First-principles data

[r2SCAN+rVV10] rhombohedral Pb4Sb2S5Te2 (R-3m, no. 166), -0.8% strain applied along the [1-100] axis: cell volume per atom = 27.6 A^3/atom
[non-SCC DFTB (tight binding)] beta-cristobalite SiO2 (Fd-3m, no. 227), +1.2% strain applied along the [001] axis: cell volume per atom = 16.2 A^3/atom [measured: unstrained SiO2 (Fd-3m): volume = 15.04 Å³/atom (diffraction)]